Simulation summary

- Ni2B (I4/mcm), at 4.5 GPa: DFT (r2SCAN) change in volume -1.561 %
- AlLuSc₂O₆ (R-3): hybrid DFT (HSE06) calculated smallest direct gap 6.359 eV
- irarsite (IrAsS) (P2₁3): r2SCAN+D3(BJ) calculated smallest direct gap 2.398 eV
- Zn₃PbHgS₃Te₂ (Cm), constrained to the CdHgZn₃S₃Te₂ lattice: r2SCANh calculated smallest direct gap 1.732 eV
- Se₅S₃ (P1): DFT (LDA) (remark: doubtful: it relaxed to a cell whose proportions differ from the given one's by over 8%) volume 24.4 Å³ per atom
- SrTi2N3 (Immm): hybrid DFT (HSE06) (remark: without LO-TO splitting) highest zone-center phonon frequency 624 cm⁻¹
- FrAuS (Cmcm): DFT (r2SCAN) volume 39.5 Å³ per atom
- In3AlP3Sb (Cm): hybrid DFT (HSE06) formation energy -0.33 eV per atom
- corundum-type In2O3 (R-3c): DFT (r2SCAN) lowest optical phonon at the zone centre (negative if imaginary) 127.6 cm⁻¹, mean electronic relative permittivity 4.472, long-wavelength refractive index (mean over directions) 2.115 [measured: In2O3 (Ia-3): electronic permittivity = 4.08 (single crystal), refractive index = 2.093 (at 589.3 nm, minimum-deviation prism)]
- Sn₂AgTe₃ (Immm), +3% [010] uniaxial strain: DFT (PBEsol) lowest optical phonon at the zone centre (negative if imaginary) -28.84 cm⁻¹
- Au₃Sr₂Ge (R-3m): PET-OMat-S (machine-learned potential) volume 23.5 Å³ per atom
- K₂AsBr₅ (C2): rMS-RPBEl (remark: doubtful) hole mass (harmonic mean over directions) 2.031 m_e
- GaRh₂Ta (P4/mmm): DFT (r2SCAN) volume 14.5 Å³ per atom
- Pt₂TiSe₄Te₂ (P-3m1), -1% [11-20] uniaxial strain: v2-sregTM net magnetic moment 0.02 μB per atom
- Ni₅SiAs (P4/mmm), +1% [001] uniaxial strain: HSE03 density of states within about 0.2 eV of the Fermi level 0.421 states/eV per atom, energy relative to the unstrained cell 0.347 meV/atom, uniaxial stress, positive in tension 1.166 GPa
- TeSeO₆ (R-3): AFQMC cohesive energy 3.221 eV/atom
- Mg4LaAg (P4/mmm): DFT (r2SCAN) (remark: without LO-TO splitting) highest zone-center phonon frequency 250 cm⁻¹
- AgLaMgSiGe (C222₁): DFT (PBEsol) longitudinal speed of sound in a polycrystal 4.658 km/s, transverse speed of sound in a polycrystal 2.531 km/s, elastic Debye temperature 308.1 K
- In₄GaP₂As₃ (Imm2): DFT (r2SCAN) lattice constant a 4.189 Å, lattice constant b 4.199 Å, lattice constant c 29.77 Å, density 5.174 g/cm³, mean distance to the nearest neighbour 2.549 Å, shortest distance from Ga to its first shell of neighbours 2.442 Å
- Ga₃AgLa₂ (P3m1), at p = 1.5 GPa: MACE-MPA-0 (machine-learned potential) lowest optical phonon at the zone centre (negative if imaginary) 75.86 cm⁻¹
- Hf2TaIr (P4/mmm), on the lattice of Hf2TaNi: DFT (PBEsol) density of states within about 0.2 eV of the Fermi level 0.862 states/eV per atom, mean Fermi velocity 3.824 10⁵ m/s, Drude plasma energy (mean over directions) 5.088 eV, Drude plasma energy (in the basal plane) 5.783 eV, Drude plasma energy (along c) 3.281 eV, resistivity times mean free path, ρλ (mean over directions) 8.887 10⁻¹⁶ Ω m²
- Rb4Li2BiSb (Amm2), +1.5% uniaxial strain along [001]: DFT (r2SCAN) volume 40.8 Å³ per atom
- MoGe (P4/nmm): DFT (LDA) density of states within about 0.2 eV of the Fermi level 0.322 states/eV per atom, mean Fermi velocity 4.300 10⁵ m/s
- HfMoNiSi2 (I-4m2): GAM volume 14.4 Å³ per atom
- As2S3 (Pnma): r2SCAN+D3(BJ)-ATM calculated band gap 1.33 eV [measured: As2S3 (monoclinic alpha (orpiment), P21/c): band gap = 2.7 eV (optical absorption)]
- V₂Mo₄C₃ (P31m): SevenNet-l3i5 (machine-learned potential) volume 12.1 Å³ per atom
- CaWO4 (P2/c): DFT (r2SCAN) bulk modulus 84 GPa [measured: CaWO4 (scheelite, I41/a): bulk modulus = 74 GPa (powder, ADXRD in diamond-anvil cell)]
- InLiTe₂ (P-3m1), -1.5% [11-20] uniaxial strain: hybrid DFT (HSE06) volume 26.7 Å³ per atom
- Sn₆SSe₃Te₂ (Pmm2): SevenNet-0 (machine-learned potential) (remark: without LO-TO splitting) highest zone-center phonon frequency 176 cm⁻¹
- Mn₂Sr₂OTe₂F₂ (I4/mmm): CHGNet 0.3.0 (machine-learned potential) volume 21.8 Å³ per atom
- NbW₂Ta (C2/m): hybrid DFT (HSE06) formation energy -0.04 eV per atom
- Ti3LiAl2 (Cmmm), on the lattice of Ti3ZnAl2: HSE12s calculated band gap 0.00 eV